LaRu (No. 221) by rev-vdW-DF2 (remark: doubtful) -> mean Fermi velocity ⟨v_F⟩ 5.881 10⁵ m/s
ordered Sn0.4375Ge0.5625 (No. 156) by r2SCAN+rVV10 (remark: doubtful: it includes the strain energy of another functional's geometry) -> formation energy 0.08 eV per atom
Ru (No. 166) by MS0 -> density of electronic states g(E) within roughly 0.2 eV on either side of the Fermi level 0.797 states/eV per atom, mean Fermi velocity ⟨v_F⟩ 5.652 10⁵ m/s
Zr4ZnC2Sb (P-6m2) by HSE06 -> density of electronic states g(E) within roughly 0.2 eV on either side of the Fermi level 0.406 states/eV per atom
MgGa2Se4 (I-4) by HSE06 -> effective mass of electrons 0.20 m0
AgCuZnAl (F-43m) by r2SCAN+rVV10 -> density of electronic states g(E) within roughly 0.2 eV on either side of the Fermi level 0.170 states/eV per atom, mean Fermi velocity ⟨v_F⟩ 15.08 10⁵ m/s
Ga2Al4N3As3 (No. 156) by r2SCAN -> volume 16.2 Å^3/atom
CuInO2 (No. 33) by PBEsol (remark: without LO-TO splitting) -> highest Γ-point phonon frequency 603 cm-1 [measured: CuInO2 (3-layer polytype, R-3m): highest zone-centre phonon = 678 cm⁻¹ (powder, Raman)]
Pb3WO6 (No. 12) by PBEsol -> m_h* (harmonic average over directions) 0.542 m0, G_VRH 22.22 GPa, Young's modulus (Voigt–Reuss–Hill average) 61.40 GPa, maximum zone-centre phonon frequency ω_max of the modelled cell 762.1 cm-1, Hill-averaged Poisson ratio 0.381, polycrystalline longitudinal sound velocity 3.435 km/s
Ta2CO (No. 156) by LDA -> formation energy -1.01 eV per atom
Ba2CuO2Cl (No. 166) by PBEsol -> volume 24.2 Å^3/atom [measured: volume = 24.99 Å³/atom (diffraction)]
CsK2TlCl4 (No. 10), +0.8% (001) biaxial strain by OFR2 -> volume 32.9 Å^3/atom
ordered Cd0.25Zn0.75O (No. 115) by BLYP -> C13 103.9 GPa, C33 130.9 GPa, C44 46.58 GPa, Hill-averaged Poisson ratio 0.383, polycrystalline longitudinal sound velocity 5.248 km/s, S-wave velocity of the polycrystalline material 2.287 km/s
Mg2ZnO3 (No. 187) by SCAN+rVV10 -> volume 11.0 Å^3/atom
RbLuIn2I6 (No. 146) by PBEsol -> C13 9.86 GPa, C33 11.56 GPa, C44 4.70 GPa, Hill-averaged Poisson ratio 0.417, polycrystalline longitudinal sound velocity 1.777 km/s, S-wave velocity of the polycrystalline material 0.671 km/s
YCu2GeSi (I4mm) by r2SCAN -> calculated band gap 0.00 eV
K4AuCl3 (Pm-3m) by BEEF-vdW -> bulk modulus B_0 15 GPa
NiSn (No. 194), uniaxially strained by -0.75% along [0001] by LDA -> density of electronic states g(E) within roughly 0.2 eV on either side of the Fermi level 0.495 states/eV per atom, mean Fermi velocity ⟨v_F⟩ 7.340 10⁵ m/s, energy difference ΔE with respect to the unstrained lattice 0.435 meV/atom, uniaxial stress (tension positive) -1.090 GPa
ordered AlTe0.5S0.5 (No. 160), in the Ga2TeS lattice by PET-OMat-S (machine-learned potential) -> softest optical mode frequency at q = 0 (negative if unstable) 87.30 cm-1
MnGa (No. 63), under +3.6% shear between [100] and [010] by PBEsol -> magnetic moment 1.22 μB/atom
SnPbGe4 (No. 8) by LDA -> density of electronic states g(E) within roughly 0.4 eV on either side of the Fermi level 0.123 states/eV per atom, maximum zone-centre phonon frequency ω_max of the modelled cell 274.6 cm-1
hcp Ag (No. 194), -2% (11-20) biaxial strain by LDA -> calculated band gap 0.00 eV [measured: unstrained Ag (Fm-3m): band gap = 0 eV (a metal, no gap)]
ordered LiZnAs0.5P0.5 (No. 8) by r2SCAN+D3(BJ)-ATM -> volume 15.5 Å^3/atom
ZnAu3 (No. 221) by PBEsol -> softest optical mode frequency at q = 0 (negative if unstable) 69.42 cm-1